Compound  Symmetry  System  Functional  Remark  Result  experiment
P-AuBr  -  uniaxially strained by -4.5% along [100]  PBE0@PBE  -  calculated lowest direct bandgap 3.086 eV  -
CsRbH2  P4/mmm  -  HSE  -  calculated lowest direct bandgap 3.794 eV  -
MnNi2Si  Pm-3m  -  DFT-LDA  not the ground state; doubtful: it includes the strain energy of another functional's geometry  enthalpy of formation -0.26 eV per atom  -
trigonal Te  P3121  +3% uniaxial strain along [1-100]  SevenNet-l3i5+D3(BJ) (machine-learned potential)  -  V/N 32.3 Å^3/atom  unstrained Te (P3121): volume = 33.94 Å³/atom (diffraction)
LiFe6Ge3Si  R3m  -3.6% uniaxial strain along [0001], other dimensions held  GGA-PBEsol  -  calculated electronic band gap 0.00 eV  -
Fe5CoSe6  P-3m1  -  GGA-PBE  -  calculated electronic band gap 0.00 eV  -
CsMgF3  Pm-3m  uniaxially strained by +1.5% along [111]  HSEsol  -  calculated electronic band gap 8.86 eV  -
L12 Ni3Ge  -  in the Ni3Mn lattice  GGA-PBEsol  -  magnetic moment 0.00 Bohr magnetons per atom  -
Fe3Sn  P63/mmc  spins alternating (0001) planes  PW91  doubtful: it includes the strain energy of another functional's geometry  E − EFM (reference started ferromagnetic) 170.8 meV per Fe atom  -
anatase TiO2  I4_1/amd  -  PET-OMat-S (machine-learned potential)  -  V/N 11.7 Å^3/atom  volume = 12.01 Å³/atom (diffraction)
In3AsSb2  I-4m2  +1.5% biaxial strain in the (100) plane  MACE-MPA-0 (machine-learned potential)  -  strain-induced change in total energy 3.765 meV/atom; average in-plane normal stress (+ tensile, − compressive) 1.181 GPa  -
NaCl-type SrTe  -  -  GGA-PBE  -  V/N 38.0 Å^3/atom  -